Simulation summary

Ga2AlP3 (Cc), (010) surface, 17.3 Å film by HSEsol -> calculated smallest direct gap 2.365 eV
ZrTeSe4 (P2/m, #10), atomically thin sheet, 2 layers by LDA -> calculated band gap 0.9 eV
rhombohedral V2O3, (11-20) face, 9.5 Å film by r2SCAN+D3(BJ)-ATM -> calculated band gap 0.0 eV [observed: bulk V2O3 (phase not stated): band gap 0.6 eV (approximate, insulating phase below about 150 K)]
InGaN2 (Pc, #7), neutral H(i) center, 32-atom cell by LDA -> calculated widest gap near the Fermi level 0.545 eV, calculated gap between filled and empty levels 0.000 eV [observed: In0.5Ga0.5N (alloy, wurtzite, P63mc): band gap 1.75 eV (film, 295 K, optical absorption)]
La2Rh3Ni (R-3m, #166), Ag(Rh) center, 1 in 12 by PBEsol -> density of states within about 0.4 eV of the Fermi level 0.645 states/eV per atom
MAX-phase Ti2GaC, Si(Ga) center, 1 in 8 by r2SCAN -> lattice constant a 3.067 Å, lattice constant c 13.28 Å, mean distance from the doped site to its 12 nearest neighbours 2.923 Å, change in volume per atom -0.684 %
Ta4NbMo5 (P4/mmm, #123) by HSE06 -> calculated band gap 0.0 eV
Cd3ZnSSe3 (Pm, #6), In(Cd) center (site 1 of 3), 1 in 12 by MACE-MPA-0+D3(BJ) (machine-learned potential) -> substitution energy 0.4 eV
zircon-type LuVO4 (I41/amd), (100) surface, 3.5 Å film by HISS+SOC -> calculated band gap 5.7 eV [observed: bulk LuVO4 (I41/amd): band gap 3.87 eV (luminescence excitation spectra)]
Ta8Pt (Fmmm, #69), (001) face, 6.8 Å film by HSE03 -> work function 4.8 eV
NiAl2O4 (I41/amd), In substituting for Al, 1 in 8 by PBEsol -> density of states within about 0.4 eV of the Fermi level 0.354 states/eV per atom, spin polarisation near the Fermi level -99.79 %, net spin moment of the cell 8 μB, largest spin moment on one atom 1.548 μB
InGa3PAs3 (P3m1, #156), Te(P) center, 1 in 4 by r2SCAN -> calculated widest gap near the Fermi level 0.401 eV, calculated gap between filled and empty levels 0.000 eV
Sc2SbS (Pnma, #62), (001) face, 6.5 Å film by PBEsol -> work function 2.2 eV
Mn5FeCo6 (Cmmm, #65) by MEAM (force field) -> bulk modulus 183 GPa
reidite (ZrSiO4), S(O) center, 1 in 16 by r2SCAN+D3(BJ)-ATM -> substitution energy 5.5 eV
Ru2RhAl3 (P4/mmm, #123), (110) face, 8.4 Å film by r2SCAN -> surface energy 2.4 J/m²
BaIr2Sn2 (I4/mmm, #139) by HSE06 (remark: doubtful: it includes the strain energy of another functional's geometry) -> energy of formation -0.5 eV per atom
Hf2CuZn6 (P-3m1) by PET-OMat-S (machine-learned potential) -> lowest optical phonon at the zone centre (negative if imaginary) 43.94 cm⁻¹
SrAuZnSi2 (I-4m2), (100) surface, 6.4 Å film by r2SCAN -> mean distance to the nearest neighbour 2.608 Å, distance between the film's outermost nuclei 4.586 Å, shortest distance between two atoms 2.397 Å
Mg4Ga2N (I41/amd, #141), (110) face, 6.0 Å film by PBEsol -> work function 3.6 eV
ScMn2Al5 (I4/mmm, #139), neutral Al(Sc) center, 32-atom cell by PBEsol -> density of states within about 0.4 eV of the Fermi level 0.526 states/eV per atom, spin polarisation near the Fermi level -21.03 %, net spin moment of the cell 17.07 μB, largest spin moment on one atom 2.222 μB
CaRhSi (P4/nmm, #129), (100) face, 8.2 Å film by PBEsol -> density of states within about 0.2 eV of the Fermi level 0.570 states/eV per atom
Rb5NaO2Te (P4/mmm, #123) by PBEsol -> calculated widest gap near the Fermi level 0.615 eV, calculated gap between filled and empty levels 0.615 eV
MgCd4HgTe6 (Cm, #8), neutral V(Te) center (site 6 of 6), 36-atom cell by HSE06 -> calculated widest gap near the Fermi level 1.801 eV, calculated gap between filled and empty levels 1.801 eV